DFT results

compound & symmetry & method & atomic volume [Å³/atom] & lab value \\
\hline
GaTeCl & Pnnm & PBE+D3(BJ) & 28.3 & volume = 28.80 Å³/atom (diffraction) \\